Simulation summary

formula	symmetry	case	observed	functional	remark	result
LiCaPb2	F-43m	on the lattice of LiCaIn2	-	DFT (PBEsol)	-	wavenumber of the lowest-lying optical phonon at the Brillouin zone centre (negative if imaginary) 91.56 1/cm
delta′-NbN	P63/mmc	-2% biaxial strain in the (10-10) plane	-	DFT (PBE)	-	near-Fermi-level density of states (DOS, window half-width ≈ 0.2 eV) 0.199 states/eV per atom; mean magnitude of the group velocity on the Fermi surface 5.108 10⁵ m/s
RhCo	P-6m2	+1% biaxial strain in the (11-20) plane	-	DFT (PBEsol)	-	magnetic moment 1.2 μB/atom
SnSi$_{2}$	Fm-3m, cubic	-	-	DFT (r2SCAN)	-	mass per unit volume 4.210 g/cc; average nearest-neighbor distance 2.819 Å; a 6.510 Å; shortest Sn nearest-neighbor distance 2.819 Å
SnCdO$_{2}$	P4mm, tetragonal	external pressure of 3 GPa	-	PBE+D3(BJ)	doubtful: the gap is so narrow that the bands may be inverted	average electron effective mass 0.35 m0
calcium titanium oxide	P4mm, tetragonal	in the SrTiO$_{3}$ lattice	unstrained CaTiO3 (orthorhombic perovskite, Pnma): smallest direct gap 3.5 eV (Gamma-Gamma, approximate)	GW (G0W0@PBE)	-	calculated minimum direct band gap 4.292 eV
Al2BN3	-	sheet, -1% biaxial strain in its plane	-	HSE06@PBE	-	EA 1.8 eV
MgZnO$_{2}$	R3m, rhombohedral	(10-10) in-plane biaxial strain of -2.25%	-	DFT (PBEsol)	-	average electron effective mass 0.24 m0
Ba$_{2}$TiTaO$_{6}$	P4/mmm, tetragonal	-	-	DFT (PBE)	-	mass per unit volume 7.274 g/cc; average nearest-neighbor distance 2.190 Å; a 4.085 Å; unit-cell edge length c 8.201 Å; ⟨d$_{NN}$⟩ (Ti site, 6-fold coordination) 2.056 Å
ZrTiSn2Se8	P2/m	-	-	DFT-LDA	-	near-Fermi-level density of states (DOS, window half-width ≈ 0.4 eV) 0.338 states/eV per atom
YScAl$_{2}$N$_{4}$	Pmm2, orthorhombic	uniaxial strain ε = -1.5% along [100]	-	hybrid DFT (HSE06)	-	calculated minimum direct band gap 1.980 eV
hafnia	C2/m, monoclinic	(100) in-plane biaxial strain of -0.8%	-	DFT (r2SCAN)	-	strain-induced change in total energy 1.773 meV per atom; average in-plane stress (σ$_{xx}$ + σ$_{yy}$)/2 (tensile > 0) -2.341 GPa
CuSbCl4	P2/m	-	-	PBE+D3(BJ)	-	mean atomic volume 25 Å³ per atom
Bi3Te2S	P-3m1	-	a = 4.316, c = 23.43 Å (X-ray diffraction), density 8.03 g/cm³ (sulphotsumoite, from X-ray cell)	PBE+D3(BJ)	-	a 4.320 Å; unit-cell edge length c 23.20 Å; mass per unit volume 8.098 g/cc; average nearest-neighbor distance 2.993 Å; shortest Bi nearest-neighbour distance 2.782 Å; maximum first-shell bond length around bismuth 3.215 Å
manganese phosphide	Pnma, orthorhombic	-	formation enthalpy -23 kcal/mol (298 K)	DFT (PBE)	doubtful: it includes the strain energy of another functional's geometry	formation enthalpy -0.6 eV/atom
NiAgCu$_{2}$	R3m, rhombohedral	-	-	MACE-MPA-0 (machine-learned potential)	-	formation enthalpy 0.1 eV/atom
Pt3Cd3Ga2	Pmm2	+1.6% uniaxial strain along [001]	-	r²SCAN+rVV10	-	calculated band gap 0.0 eV
PbHgSe2	R-3m	at 6 GPa	-	LAK	-	mean atomic volume 26 Å³ per atom
Ni$_{3}$Fe	I4/mmm, tetragonal	uniaxial strain ε = +1.5% along [110]	unstrained Ni3Fe (Cu3Au type, Pm-3m): saturation moment per atom 1.2 μB (0 K, ordered state)	DFT (PBE)	-	magnetic moment 1.1 μB/atom
InGa$_{2}$As$_{2}$Sb	P3m1, trigonal	(10-10) in-plane biaxial strain of -1%	-	DFT-LDA	-	unit-cell edge length c 10.15 Å; mass per unit volume 5.707 g/cc; average nearest-neighbor distance 2.496 Å; shortest As nearest-neighbour distance 2.408 Å; maximum first-shell bond length around arsenic 2.601 Å; lattice strain Δd/d$_{0}$ of the (10-10) planes 0.742 %
eta2-AlCu	-	uniaxial strain ε = +4.5% along [001]	-	TPSS	-	near-Fermi-level density of states (DOS, window half-width ≈ 0.2 eV) 0.215 states/eV per atom
orthorhombic potassium niobium oxide	-	starting from the Amm2 structure	-	GW (G0W0@PBE)	-	calculated band gap 3.5 eV
Zn$_{2}$Al$_{2}$O$_{5}$	P6$_{3}$/mmc, hexagonal	-	-	revPBE	-	harmonic mean of the directional hole effective masses 1.173 m0
MgZn$_{3}$O$_{4}$	P3m1, trigonal	(0001) in-plane biaxial strain of -1.6%	-	DFT (r2SCAN)	-	mean atomic volume 12 Å³ per atom